Computed values

We ran PET-MAD-S 1.6 (machine-learned potential) on ordered Ga0.5Al0.5BN2 (R3m, no. 160) ((0001) biaxial strain, ε = -1%) and found that its average volume per atom is 8 Å^3/atom. When ordered Ba0.5Sr0.5Bi5 (C2/m, no. 12) (shear strain of +6.75% between the [010] and [100] directions) is calculated with vdW-DF2, the average DOS within approximately ±0.4 eV of the Fermi level is 0.533 states/eV per atom. When ZrMoS4 (Pm) is calculated with GFN1-xTB (tight binding) (remark: doubtful: it relaxed to a cell whose proportions differ from the given one's by over 8%), the average volume per atom is 19 Å^3/atom. When InScGaY2N5 (Cm, no. 8) is calculated with PBEsol, the E_form is -1.0 eV/atom. We ran BEEF-vdW on NaSbTe2 (P4mm, no. 99) (remark: doubtful: the gap is so narrow that the bands may be inverted) and found that its hole effective mass mh* harmonically averaged over directions is 0.378 m0. When Cu3Au-type Pt3Mg is calculated with OFR2 (remark: doubtful), the average DOS within approximately ±0.2 eV of the Fermi level is 0.945 states/eV per atom and the Fermi-surface average of vF is 4.037 10⁵ m/s. When BaSF (C2/m, no. 12) is calculated with PBEsol, the E_form is -2.7 eV/atom. We ran WC on AuZn (P-6m2, no. 187) and found that its average DOS within approximately ±0.2 eV of the Fermi level is 0.383 states/eV per atom. When ordered Cd0.4Hg0.4Zn0.2Se (Cm, no. 8) ((001) biaxial strain, ε = -0.75%) is calculated with r²SCAN, the unit cell dimension a is 14.08 Å, the lattice parameter b is 4.240 Å, the unit-cell parameter c is 10.52 Å, the ρ is 6.537 g/cm^3, the average distance from each atom to its closest neighbor is 2.575 Å and the shortest Cd–X distance (X in the first shell) is 2.641 Å. When ordered Hg0.4Zn0.6S0.8Se0.2 (R3m, no. 160) is calculated with mBEEF (remark: doubtful: the gap is so narrow that the bands may be inverted), the electron effective mass is 0.10 m0. We ran MACE-MPA-0 (machine-learned potential) on CrCoNi2 (P4/mmm, no. 123) (using the CrCoPt2 cell parameters) and found that its minimum optical phonon frequency ω_min at the Γ point (imaginary modes negative) is 116.9 cm^-1. When Se5S3 (P1, no. 1) is calculated with r2SCAN+D3(BJ), the average volume per atom is 28 Å^3/atom. We ran PET-MAD-S 1.6 (machine-learned potential) on Zn4AuCu (P4/mmm, no. 123) and found that its polycrystalline shear modulus in the Voigt-Reuss-Hill approximation is 28.22 GPa, its aggregate Young's modulus Y (VRH) is 77.60 GPa, its elastic stiffness constant C11 is 107.5 GPa, its elastic stiffness constant C12 is 98.63 GPa, its elastic stiffness constant C13 is 94.10 GPa and its elastic stiffness constant C33 is 156.0 GPa. We ran PET-OMat-S (machine-learned potential) on Al5PBi2Sb2 (R3m, no. 160) ((0001) biaxial strain, ε = +1.6%) (remark: without LO-TO splitting) and found that its maximum zone-center phonon frequency (no LO-TO splitting) is 403 cm^-1. When Mg4Ag3PtSb4 (P-43m, no. 215) is calculated with r2SCAN-L, the E_form is -0.3 eV/atom. When Sc3C2 (P-3m1, no. 164) (10 GPa) is calculated with MS1, the average DOS within approximately ±0.2 eV of the Fermi level is 0.252 states/eV per atom. We ran HSEsol on Ti2Sn (P-62m, no. 189) and found that its average volume per atom is 18 Å^3/atom. When Ti2Sn (P63/mmc) is measured, the volume is 17.81 Å³/atom (diffraction). When K4Na2PBi (P-6m2, no. 187) is calculated with HISS, the theoretical bandgap is 0.7 eV. When PoGa2S4 (I4/m) is calculated with r2SCAN+D3(BJ), the theoretical bandgap is 2.0 eV. We ran MACE-MPA-0 (machine-learned potential) on Hf4Mo (I4/m, no. 87) and found that its elastic stiffness constant C44 is 38.19 GPa, its Poisson's ratio from the Hill-averaged bulk and shear moduli is 0.375, its longitudinal wave velocity of the polycrystalline aggregate is 3.585 km/s, its shear sound speed (polycrystalline) is 1.602 km/s and its θD^el is 195.3 K. We ran r2SCAN-L on ThSi2-type YSi2 (I41/amd) (+1% biaxial strain in the (001) plane) and found that its average volume per atom is 19 Å^3/atom. Measurements on unstrained YSi2 (P6/mmm) find a volume of 17.71 Å³/atom (diffraction). When Nb3Ru4Al (Cmmm, no. 65) is calculated with PBEsol (remark: without LO-TO splitting), the maximum zone-center phonon frequency (no LO-TO splitting) is 340 cm^-1. We ran PET-OMAD-S (machine-learned potential) on Hf5TiS6 (P-62m, no. 189) ((0001) biaxial strain, ε = +1%) and found that its minimum optical phonon frequency ω_min at the Γ point (imaginary modes negative) is 118.0 cm^-1. We ran PBEsol on Ca2Pt3Ag (R-3m) (on the lattice of Ca2Pt3Cu) and found that its ρ(300 K) is 22 μΩ cm. When Sc2Al3Ge (R-3m, no. 166) is calculated with HISS, the average DOS within approximately ±0.2 eV of the Fermi level is 0.237 states/eV per atom, the polycrystalline shear modulus in the Voigt-Reuss-Hill approximation is 77.47 GPa, the aggregate Young's modulus Y (VRH) is 184.3 GPa, the elastic stiffness constant C11 is 198.3 GPa, the elastic stiffness constant C12 is 50.59 GPa and the elastic stiffness constant C13 is 49.68 GPa. We ran r²SCAN on KPt2As2 (I4/mmm, no. 139) (using the KCo2As2 cell parameters) and found that its average distance from each atom to its closest neighbor is 2.634 Å and its ⟨dNN⟩ (Pt site, 4-fold coordination) is 2.498 Å. We ran GAM on Cu2CaGeTe4 (I-42m, no. 121) ((100) biaxial strain, ε = -1.6%) and found that its theoretical bandgap is 0.6 eV. When Cs2NaAlCl6 (Fm-3m) is calculated with HSE06+BSE, the lowest direct exciton binding energy is 1.068 eV and the refractive index at 589 nm including excitonic effects is 1.804. When In4AlGaP2As4 (Cm, no. 8) ((001) biaxial strain, ε = -1.5%) is calculated with HSE06, the unit cell dimension a is 21.37 Å, the lattice parameter b is 4.107 Å, the unit-cell parameter c is 7.261 Å, the ρ is 5.057 g/cm^3, the average distance from each atom to its closest neighbor is 2.491 Å and the shortest As–X distance (X in the first shell) is 2.427 Å. When YMnCo4 (F-43m) is calculated with OFR2, the average volume per atom is 13 Å^3/atom. When GaBNSb (P3m1) is calculated with HSE06, the average DOS within approximately ±0.2 eV of the Fermi level is 0.091 states/eV per atom. We ran SevenNet-l3i5 (machine-learned potential) on MnNi7 (Fm-3m, no. 225) and found that its E_form is -0.1 eV/atom.